DFT results

When WZ indium phosphide is calculated with r²SCAN, the calculated min. direct gap is 1.169 eV. Experiment gives InP (P63mc) a band gap of 1.42 eV (nanostructure, 300 K, photoluminescence).

When HfRuTiN3 (Imm2) is calculated with GGA-PBEsol, the mean atomic volume is 11 Å^3/atom.

When Li2CaSi (P4/mmm) (P4/mmm order with 67% unlike pairs) is calculated with GGA-PBEsol (remark: doubtful: it includes the strain energy of another functional's geometry), the total-energy difference E − E(ordered Fm-3m) is 264.2 meV per atom.

When PbCd2SSe2 (P-3m1) is calculated with PET-MAD-S 1.6 (machine-learned potential), the bulk modulus is 63 GPa.

When Ti4NbN5 (R-3m) (-1.6% uniaxial strain along [0001]) is calculated with WC, the calculated electronic band gap is 0.0 eV.

We ran revTPSS on CuAu-ordered Ga0.5Al0.5N (+1.5% uniaxial strain along [001]) and found that its total energy per atom referenced to zero strain is 1.217 meV per atom and its uniaxial stress (tension positive) is 2.520 GPa.

When diamond cubic silicon is calculated with HSE, the calculated min. direct gap is 3.352 eV. In experiments on it, the smallest direct gap is 3.4 eV (298 K, at Γ).

When LuTaO4 (lutetium tantalate) (Pmn21) is calculated with r²SCAN, the mean atomic volume is 21 Å^3/atom. Experiment gives LuTaO4 (P2/c) a volume of 11.92 Å³/atom (diffraction).

When Si4GeC3 (P-43m) (+1% uniaxial strain along [111], other dimensions held) is calculated with optB86b-vdW, the calculated electronic band gap is 0.0 eV.

When HfTaSiGe (Pm) is calculated with r²SCAN (remark: doubtful: it includes the strain energy of another functional's geometry), the formation enthalpy is -0.5 eV per atom.

When TlMgLaMoO6 (F-43m) is calculated with GGA-PBE, the hole eff. mass (directional harmonic avg.) is 1.068 m₀.

When SnPbSi14 (P-42m) is calculated with PET-OMat-S (machine-learned potential), the lowest zone-centre optic mode frequency (negative when imaginary) is 65.59 cm-1.

We ran GGA-PBE on SbNi2AlO6 (R3) (+2% biaxial strain in the (0001) plane, other dimensions held) and found that its net spin moment is 0.0 μ_B/atom.

We ran LDA on ordered Ge0.5Si0.5O2 (Pmn21) (+1.5% shear strain between [001] and [100]) and found that its hole eff. mass (directional harmonic avg.) is 1.260 m₀.

We ran LDA on Ti4CdSnC2 (P-6m2) (+2.4% biaxial strain in the (0001) plane, other dimensions held) and found that its DOS within ~0.2 eV of E_F is 0.441 states/eV per atom, its total energy per atom referenced to zero strain is 16.61 meV per atom and its avg. in-plane stress (+ = tension) is 8.420 GPa.

We ran GGA-PBE on B2 MgEr and found that its DOS within ~0.2 eV of E_F is 5.745 states/eV per atom, its average band velocity magnitude at E_F is 0.668 10⁵ m/s, its spin polarization around the Fermi energy is -84.10 % and its maximum local spin moment is 2.529 μ_B.